Crystal; Space group; Case; Method; Result; measured
As₃In₄N; P2₁, No. 4; substitutional Sn impurity at the In site (site 2 of 4), site fraction 1/16; r²SCAN; "lattice constant a 7.149 Å; lattice constant b 7.148 Å; lattice constant c 7.137 Å; mean distance from the doped site to its 2 nearest neighbours 2.433 Å; change in volume per atom 0.325 %"; -
F₆TaTl; Fm3̄m, No. 225; -; HSE06; "lattice constant a 9.541 Å; density 3.819 g/cm³; mean distance to the nearest neighbour 2.024 Å; shortest distance between two atoms 1.904 Å"; -
Fe5Pt4Ni7; Pmmm; Zn substituting for Ni (site 1 of 5), 14.3% Zn; GGA-PBEsol; "lattice constant a 3.632 Å; lattice constant b 3.689 Å; lattice constant c 14.52 Å; mean distance from the doped site to its 12 nearest neighbours 2.609 Å; change in volume per atom 1.301 %"; -
RhNbO4; P2/c; -; HSE06; "lattice constant a 4.550 Å; lattice constant b 5.654 Å; lattice constant c 5.076 Å; density 6.609 g/cm³; mean distance to the nearest neighbour 1.945 Å; β of the conventional cell 90.84 °"; -
Al₅Ga₂N₇; R3m, No. 160; substitutional C impurity at the N site (site 1 of 7), with 4.76% carbon; r²SCAN; "lattice constant a 3.121 Å; lattice constant c 53.70 Å; mean distance from the doped site to its 4 nearest neighbours 1.959 Å; change in volume per atom 0.802 %"; -
Co₂GaIr₂Ti₂Zn; P4̄m2, No. 115; substitutional Hf impurity at the Ti site (site 2 of 2), site fraction 1/8; GGA-PBEsol; "lattice constant a 4.230 Å; lattice constant c 5.917 Å; mean distance from the doped site to its 8 nearest neighbours 2.631 Å; change in volume per atom 1.280 %"; -
AgTi₂; I4/mmm, No. 139; substitutional Na impurity at the Ag site, with 20% sodium; r²SCAN; "lattice constant a 2.891 Å; lattice constant c 12.55 Å; mean distance from the doped site to its 12 nearest neighbours 3.001 Å; change in volume per atom 2.368 %"; -
GaMn₃N; R3̄m, No. 166; substitutional C impurity at the N site, site fraction 1/7; GGA-PBEsol; "lattice constant a 5.273 Å; lattice constant c 6.456 Å; mean distance from the doped site to its 6 nearest neighbours 1.882 Å; change in volume per atom 0.453 %"; -
GdNiO₃; R3̄c, No. 167; substitutional Sr impurity at the Gd site, site fraction 1/8; GGA-PBEsol; "lattice constant a 5.368 Å; lattice constant c 12.47 Å; mean distance from the doped site to its 3 nearest neighbours 2.388 Å; change in volume per atom 0.020 %"; -
As₃Cd₆P₉Si₅Sn; P1, No. 1; far configuration; HSE06; "lattice constant a 10.60 Å; lattice constant b 10.62 Å; lattice constant c 11.61 Å; shortest distance between the two Sn atoms 6.740 Å"; -
AlAsGa₃P₃; Pm, No. 6; -; r²SCAN; "lattice constant a 6.402 Å; lattice constant b 3.884 Å; lattice constant c 6.730 Å"; -
CaLaIr; Pnma; Sr substituting for Ca, 1 in 8; r²SCAN; "lattice constant a 8.224 Å; lattice constant b 4.491 Å; lattice constant c 8.789 Å; mean distance from the doped site to its 13 nearest neighbours 3.548 Å; change in volume per atom 0.944 %"; -
CaSc4Se5; C2/m; -; r²SCAN; "lattice constant a 13.03 Å; lattice constant b 3.917 Å; lattice constant c 9.606 Å"; -
Sr8MgIn2; Immm; -; r²SCAN; "lattice constant a 5.763 Å; lattice constant b 9.746 Å; lattice constant c 16.41 Å"; -
Cu₂Te; Cmcm, No. 63; -; r2SCAN+D3(BJ); "lattice constant a 4.073 Å; lattice constant b 14.22 Å; lattice constant c 3.955 Å; density 7.385 g/cm³; mean distance to the nearest neighbour 2.502 Å; mean spacing of the layers 7.110 Å"; Cu2Te (phase not stated): density 7.27 g/cm³
Fe₃GaGe₂; P6/mmm, No. 191; -; r²SCAN; "lattice constant a 4.988 Å; lattice constant c 4.057 Å"; -
Al₃Nb₂Zn; P6₃/mmc, No. 194; substitutional Li impurity at the Zn site, site fraction 1/6; r²SCAN; "lattice constant a 5.136 Å; lattice constant c 8.103 Å; mean distance from the doped site to its 6 nearest neighbours 2.484 Å; change in volume per atom -0.009 %"; -
RbSb; P2₁2₁2₁, No. 19; -; HSE06; "lattice constant a 7.249 Å; lattice constant b 7.476 Å; lattice constant c 12.94 Å; density 3.926 g/cm³; mean distance to the nearest neighbour 3.272 Å; shortest distance between two atoms 2.854 Å"; a = 7.197, b = 7.315, c = 12.815 Å (diffraction, on the paper's own axes), density 4.08 g/cm³ (X-ray)
HgWO4; C2/c; N substituting for O (4-fold site), 1 in 16; r²SCAN; "lattice constant a 11.39 Å; lattice constant b 6.093 Å; lattice constant c 5.161 Å; mean distance from the doped site to its 4 nearest neighbours 2.173 Å; change in volume per atom 1.075 %"; -
TiVPt6; P4/mmm; -; r²SCAN; "lattice constant a 3.916 Å; lattice constant c 7.830 Å; density 17.56 g/cm³; mean distance to the nearest neighbour 2.764 Å; mean distance from V to its 12 nearest neighbours 2.772 Å"; -
Mg5Cu; P-62m; -; r²SCAN; "lattice constant a 5.308 Å; lattice constant c 4.839 Å; density 2.603 g/cm³; mean distance to the nearest neighbour 2.951 Å; shortest distance between two atoms 2.903 Å"; -
ScZr9In2; P4/mmm; Mg substituting for In, 1 in 8; r²SCAN; "lattice constant a 4.490 Å; lattice constant c 13.53 Å; mean distance from the doped site to its 12 nearest neighbours 3.180 Å; change in volume per atom 0.052 %"; -
Al₄Ga₂N₅P; P3m1, No. 156; -; r²SCAN; "lattice constant a 3.232 Å; lattice constant c 15.98 Å"; -
Ru₃Ta₄W; I4/mmm, No. 139; substitutional Zr impurity at the Ta site, site fraction 1/16; r²SCAN; "lattice constant a 4.502 Å; lattice constant c 12.67 Å; mean distance from the doped site to its 8 nearest neighbours 2.783 Å; change in volume per atom 0.564 %"; -
SrRh6SiAs3; P-6m2; -; r²SCAN; "lattice constant a 7.190 Å; lattice constant c 3.805 Å"; -
hexagonal GeO₂; -; substitutional Mn impurity at the Ge site, site fraction 1/9; HSE06; "lattice constant a 5.079 Å; lattice constant c 5.710 Å; mean distance from the doped site to its 4 nearest neighbours 1.753 Å; change in volume per atom 0.782 %"; -
AlIn₂Sb₃; Cm, No. 8; -; r²SCAN; "lattice constant a 7.867 Å; lattice constant b 13.62 Å; lattice constant c 4.539 Å"; -
Mo2Pd3; I4/mmm; -; r²SCAN; "lattice constant a 2.735 Å; lattice constant c 20.07 Å; density 11.31 g/cm³; mean distance to the nearest neighbour 2.735 Å; shortest distance between two atoms 2.735 Å"; -
B2 MnPd; -; substitutional Re impurity at the Mn site, site fraction 1/16; r²SCAN; "lattice constant a 3.109 Å; mean distance from the doped site to its 8 nearest neighbours 2.730 Å; change in volume per atom 0.096 %"; -
Ba₂FInO₃; P4/nmm, No. 129; -; r²SCAN; "lattice constant a 4.182 Å; lattice constant c 13.91 Å; density 6.230 g/cm³; mean distance to the nearest neighbour 2.341 Å; shortest distance between two atoms 2.116 Å"; -
HfS₂Se₂Ta; P3̄m1, No. 164; substitutional Te impurity at the Se site, site fraction 1/8; r2SCAN+D3(BJ); "lattice constant a 3.569 Å; lattice constant c 12.26 Å; mean distance from the doped site to its 3 nearest neighbours 2.794 Å; change in volume per atom 1.629 %"; -
4Hc-Se₂Ta; -; substitutional C impurity at the Se site (site 1 of 4), site fraction 1/24; r2SCAN+D3(BJ); "lattice constant a 3.449 Å; lattice constant c 25.51 Å; mean distance from the doped site to its 3 nearest neighbours 2.082 Å; change in volume per atom -0.447 %"; -